Benchmark for AuTeCl7 (P-1)

Volume. Experiment gives 28.47 Å³/atom (diffraction). Calculations give 28.6 Å³/atom with r2SCAN+D4 and 27.79 Å³/atom with r2SCAN+rVV10.